Formula, Space group, Case, Method, Remark, Result, experiment
WC-type VN, P-6m2, -, DFT-LDA, doubtful, "near-Fermi-level density of states (DOS, window half-width ≈ 0.2 eV) 0.159 states/eV per atom", -
cristobalite-like BO4P, -, uniaxial [110] strain of -1.5%, r2SCAN meta-GGA, -, energy difference ΔE with respect to the unstrained lattice 0.775 meV/atom; longitudinal stress in uniaxial tension (+) or compression (−) -1.573 GPa, -
Co2FeSi, Fm-3m, -, DFT-LDA, doubtful, "near-Fermi-level density of states (DOS, window half-width ≈ 0.2 eV) 1.164 states/eV per atom; spin polarization around the Fermi energy -64.55 %", -
Heusler Co2MnSi, "Fm-3m, No. 225", -, LAK, -, net spin moment 1.25 μB/atom, "saturation moment per atom 1.195 μB (single crystal, 5 K, SQUID magnetometry)"